diiron arsenide (P4/nmm) by r2SCAN+rVV10 -> m_spin(Fe) 2.91 μB [experimental value: ordered moment = 1.28 μB (Cu2Sb type, for Fe, M(I) site)]
sodium ferrite (Pna21) by vdW-DF3-opt2 -> m_spin(Fe) 3.19 μB [experimental value: ordered moment = 4.2 μB (β, for Fe, 290 K)]
terbium iron garnet (Tb3Fe5O12) by LAK (remark: 4f moments left out) -> m_spin(Fe) 3.94 μB
PbFeO4B (Pnma) by r2SCAN0 -> m_spin(Fe) 4.06 μB
FeI2 (P-3m1) by rev-vdW-DF2 -> m_spin(Fe) 3.39 μB [experimental value: ordered moment = 3.7 μB (CdI2 type, for Fe)]
kagome Fe3Sn2 (R-3m) by PBE+D3 -> m_spin(Fe) 2.12 μB [experimental value: ordered moment = 2.02 μB (rhombohedral, for Fe, 4.2 K)]
Pb4FeSb6S14 (P21/c) by vdW-DF-cx (remark: it relaxed far from the starting structure) -> m_spin(Fe) 0.00 μB
iron(II) bromide (P-3m1) by LDA -> m_spin(Fe) 3.35 μB [experimental value: ordered moment = 4.4 μB (CdI2-type, for Fe)]
orthorhombic LuFeO3 (Pnma) by r2SCAN+D3 -> m_spin(Fe) 3.79 μB [experimental value: LuFeO3 (P63cm): ordered moment = 2.84 μB (for Fe, at 6 K, by neutron diffraction, on a bulk sol-gel sample)]
ferric selenite (P63/m) by optB88-vdW -> m_spin(Fe) 3.63 μB
awaruite (Ni3Fe) by r2SCAN+D3 -> m_spin(Fe) 3.17 μB, m_spin(Ni) 0.80 μB [experimental value: ordered moment = 2.97 μB (Cu3Au type (L1_2), for Fe, 298 K, neutron diffraction and magnetization), ordered moment = 0.62 μB (Cu3Au type, for Ni, ordered state)]
Heusler SnVFe2 by LAK -> m_spin(Fe) 3.07 μB, m_spin(V) 1.85 μB
spinel iron orthogermanate by r2SCANh -> m_spin(Fe) 3.49 μB [experimental value: ordered moment = 4.05 μB (for Fe, 1.8 K, neutron powder diffraction)]
FeTe2O5Br (P21/c) by r2SCAN+U+rVV10 -> m_spin(Fe) 3.94 μB [experimental value: ordered moment = 4.02 μB (single crystal, for Fe, amplitude of incommensurate modulated moment, combined 1.8 K and 5 K data, neutron diffraction)]
siderite (FeCO3) (R-3c) by vdW-DF3-opt2 -> m_spin(Fe) 3.34 μB [experimental value: ordered moment = 5 μB (calcite type, for Fe, neutron diffraction)]
iron pyroborate (P-1) by r2SCANh -> m_spin(Fe) 3.41 μB